DFT results

formula; space group; system; functional; remark; result; experimental value
MnNBr; P-6m2; under an applied pressure of 1 GPa; rVV10; not the ground state; magnetic moment 1.33 μ_B/atom; -
ordered Sc₀.₂₅Al₀.₇₅BN₂; Pm; -; mBJ; -; reciprocal of the direction-averaged inverse hole effective mass 1.843 m0; -
CaPbZr₂O₆; P4/mmm; -; PBE; without LO-TO splitting; highest phonon wavenumber at q = 0 (without LO–TO splitting) 760 1/cm; -
HfPd₅; F-43m; under an applied pressure of 5 GPa; PBE; -; "a 7.271 angstrom; density ρ 12.28 g/cm³; avg. NN distance rNN 2.715 angstrom; distance from hafnium to the closest atom in its first coordination shell 3.015 angstrom; maximum distance from Hf to its first-shell neighbors 3.148 angstrom; ΔV/V0 -2.713 %"; -
ordered Ga₀.₅Sc₀.₅N; P3m1; same cell size and shape as GaAlN₂; HSE06; -; calculated smallest direct gap 4.558 eV; -
ordered AgCl₀.₅Br₀.₅; Amm2; -; HSE06@PBE; -; calculated smallest direct gap 2.743 eV; -
BaCuP; P63/mmc; -; PW91; -; electronic density of states near the Fermi level (within about 0.2 eV) 0.184 states/eV per atom; -
Na₃Hg; Fm-3m; under an applied pressure of 1.5 GPa; PBEsol; -; volume per atom 25.0 Å³ per atom; -
Sc₂CuS₃Se; P-6m2; -0.75% uniaxial strain parallel to [11-20]; PBE+D3(BJ); -; "a 3.751 angstrom; cell length c 12.04 angstrom; density ρ 3.740 g/cm³; avg. NN distance rNN 2.428 angstrom; distance from sulfur to the closest atom in its first coordination shell 2.159 angstrom; maximum distance from S to its first-shell neighbors 2.470 angstrom"; -
ordered Ta₀.₅Nb₀.₅Al₃; P4/mmm; +1% biaxial strain in (001), no Poisson relaxation; PBEsol; -; "electronic density of states near the Fermi level (within about 0.2 eV) 0.137 states/eV per atom; E_strain 3.297 meV per atom; half-trace of the in-plane stress tensor (compression negative) 3.424 GPa"; -
BaSc₂HfO₆; R32; -; PBE; -; formation energy per atom -3.21 eV per atom; -
NbWS4; P-6m2; -; rVV10; -; volume per atom 19.3 Å³ per atom; -
ordered Zr₀.₅Ti₀.₅SiO₄; P321; P321 site ordering, fraction of unlike pairs = 0%; rigid-ion Morse (force field); -; energy difference ΔE with respect to the P3 ordered configuration 2.784 meV per atom; -
Ti2VC3; Immm; +0.5% biaxial strain in the (100) plane; PET-OMAD-S (machine-learned potential); -; volume per atom 9.5 Å³ per atom; -
CsTlCl₃; Pm-3m; -; SevenNet-0 (machine-learned potential); -; formation energy per atom -1.39 eV per atom; -
MnFeSSe; -; sheet, +1.2% uniaxial strain in its plane, at right angles to a shortest lattice vector; PBEsol; doubtful; magnetic moment 0.30 μ_B/atom; -
ordered Ga₀.₂₅Al₀.₇₅N; Pm; +2% biaxial strain in (010), no Poisson relaxation; r2SCAN; -; "lowest q = 0 optical phonon frequency ν_opt (minus sign if imaginary) 179.7 1/cm; mean electronic dielectric constant ε∞ 4.564; directionally averaged long-wavelength refractive index 2.136"; -
Cs2MoNaF6; Fm-3m; +2.4% biaxial strain in the (111) plane, other dimensions held; optB86b-vdW; -; magnetic moment 0.30 μ_B/atom; -
Ti₅VO₁₀; Amm2; -; r2SCAN; -; "electronic density of states near the Fermi level (within about 0.4 eV) 0.456 states/eV per atom; electron spin polarization in an energy window around EF 86.98 %; maximum local spin moment 1.653 μB"; -
AlYO3; P3m1; -; LDA; -; "reciprocal of the direction-averaged inverse hole effective mass 1.246 m0; VRH shear modulus G 31.21 GPa; E_Hill 85.88 GPa; elastic constant C11 274.1 GPa; elastic constant C12 147.9 GPa"; -
ordered YIn₀.₅Ga₀.₅S₃; P-6m2; under an applied pressure of 3 GPa; PET-MAD-S 1.6 (machine-learned potential); -; volume per atom 22.9 Å³ per atom; -
rutile SnO₂; P4₂/mnm; +2% biaxial strain in (001), no Poisson relaxation; SevenNet-l3i5 (machine-learned potential); -; "E_strain 10.32 meV per atom; half-trace of the in-plane stress tensor (compression negative) 6.190 GPa"; -
KCuZrS3; Cmcm; -1% biaxial strain in the (100) plane; RPBE; -; calculated band gap Eg 0.72 eV; unstrained KCuZrS3 (Cmcm): band gap = 1.4 eV (powder, diffuse reflectance)
ordered Cd₀.₈Hg₀.₂Te; R3m; (0001) biaxial strain, ε = -0.8%; PBEsol; -; volume per atom 34.0 Å³ per atom; -
CoNi4Si10; R-3m; +1.2% biaxial strain in the (0001) plane; LDA; -; "electronic density of states near the Fermi level (within about 0.4 eV) 0.235 states/eV per atom; E_strain 3.857 meV per atom; half-trace of the in-plane stress tensor (compression negative) 4.006 GPa"; -
Rb₂MoCl₆; Fm-3m; -; r2SCAN; without LO-TO splitting; highest phonon wavenumber at q = 0 (without LO–TO splitting) 331 1/cm; -
Pb₂FeNbO₆; P4/mmm; (001) biaxial strain, ε = -1.6%; r2SCAN; -; volume per atom 12.6 Å³ per atom; -
Ba₂PbHfO₆; P4/mmm; -; PBE; doubtful; reciprocal of the direction-averaged inverse hole effective mass 1.340 m0; -
HfTi₂Si₂; I4/mmm; (110) biaxial strain, ε = +2.4%; PBEsol; -; calculated band gap Eg 0.00 eV; -
Fe₂RuNi; P2/m; same cell size and shape as Fe₂CoNi; PBEsol; doubtful; electron spin polarization in an energy window around EF 3.73 %; -
KSb₂; Fd-3m; -; PET-OMAD-S (machine-learned potential); -; volume per atom 30.8 Å³ per atom; -
InAlO₃; R3c; same cell size and shape as GaAlO₃; r2SCAN; without LO-TO splitting; highest phonon wavenumber at q = 0 (without LO–TO splitting) 833 1/cm; -